Calculations on RbKLi2Se2 (P4mm) (+3% biaxial strain parallel to (110)) with MS1 yield a volume per atom of 27.2 A^3/atom.

Calculations on ZrNbSb (I4/mmm) with GGA-PBEsol yield a volume per atom of 20.6 A^3/atom.

Calculations on Ti4S5 (I4/m) with MACE-MPA-0 (machine-learned potential) yield a volume per atom of 15.8 A^3/atom.

With OFR2, we obtain for GeSi7 (P3m1) (-0.5% biaxial strain parallel to (10-10)) a volume per atom of 20.1 A^3/atom.

With PET-MAD-S 1.6+D3(BJ) (machine-learned potential), we obtain for BeZn5SSe5 (Pm) (at 0.5 gigapascals) a volume per atom of 20.7 A^3/atom.

Calculations on LaYMo2N6 (Amm2) with GGA-PBEsol yield a volume per atom of 14.0 A^3/atom.

Calculations on In2AlGaS4 (I-42m) with PET-MAD-S 1.6 (machine-learned potential) yield a volume per atom of 23.5 A^3/atom.

In the lab, RbAu (Pm-3m) shows a volume of 34.64 Å³/atom (diffraction). Calculations on rubidium auride (P-6m2) with MS1 yield a volume per atom of 44.7 A^3/atom.

With r²SCAN, we obtain for InAl2GaBAs5 (Cm) (+3% biaxial strain parallel to (001)) a volume per atom of 22.6 A^3/atom.

With HSE, we obtain for La6InAgZn4 (I4/mmm) a volume per atom of 27.9 A^3/atom.

Calculations on ZrPd2In (Fm-3m) with OFR2 yield a volume per atom of 17.5 A^3/atom.

Calculations on Mg2NiN2 (C2/m) (-1.5% biaxial strain in the (001) plane) with HSE yield a volume per atom of 12.0 A^3/atom.

Calculations on TaNb3Cr8 (P-4m2) with GGA-PBEsol yield a volume per atom of 13.5 A^3/atom.

Calculations on LaGaF6 (Fm-3m) with BLYP yield a volume per atom of 19.8 A^3/atom.

With HSE, we obtain for stannite Cu2CdGeTe4 (at 1 gigapascals) a volume per atom of 28.3 A^3/atom.

With PET-OMat-S (machine-learned potential), we obtain for CsYS2 (P6_3/mmc) a volume per atom of 29.3 A^3/atom.

With HSEsol+SOC, we obtain for MgYPt2 (P4/mmm) a volume per atom of 18.0 A^3/atom.

Calculations on Cd4Al (Immm) with SevenNet-l3i5 (machine-learned potential) (remark: doubtful: it relaxed to a cell whose proportions differ from the given one's by over 8%) yield a volume per atom of 22.0 A^3/atom.

Calculations on K2HfCl2I4 (C2/m) ([001] axis strained uniaxially by +2.4%) with SevenNet-0 (machine-learned potential) yield a volume per atom of 40.1 A^3/atom.

Calculations on VTaC (P21/m) with GGA-PBEsol yield a volume per atom of 12.2 A^3/atom.

With GGA-PBEsol, we obtain for ScTiP2 (R-3m) (at 15 gigapascals) a volume per atom of 14.8 A^3/atom.

Measurements on Pd2Si (P-62m) find a volume of 13.94 Å³/atom (diffraction). Calculations on palladium silicide (P4/nmm) with r²SCAN yield a volume per atom of 14.6 A^3/atom.

Calculations on LiZrPtIn (F-43m) (-1% biaxial strain parallel to (001)) with vdW-DF3-opt2 yield a volume per atom of 17.0 A^3/atom.

With SOGGA, we obtain for Pb2Hg2Zn3Te7 (R3m) a volume per atom of 33.9 A^3/atom.

With BLYP, we obtain for MgCdZn2Se4 (I-42m) a volume per atom of 26.8 A^3/atom.

Calculations on Ag3SbO4 (P-43n) with HSE yield a volume per atom of 15.9 A^3/atom.

With r²SCAN, we obtain for Sn5Ge4Si (Imm2) a volume per atom of 28.4 A^3/atom.

As measured, AlCl3 (C2/m) at ambient pressure has a volume of 22.09 Å³/atom (diffraction). With optB88-vdW, we obtain for AlCl3 (R-3) (at 6 GPa) a volume per atom of 18.9 A^3/atom.

With r²SCAN, we obtain for Ba2PtSe (P4/mmm) a volume per atom of 34.7 A^3/atom.

Calculations on LaRu2GeP (I4mm) with r²SCAN+D3(BJ)-ATM yield a volume per atom of 17.7 A^3/atom.

Calculations on CaZn2Si2 (I4/mmm) with LDA yield a volume per atom of 17.0 A^3/atom.

Calculations on ZrTaN (P4/nmm) with HSE yield a volume per atom of 14.4 A^3/atom.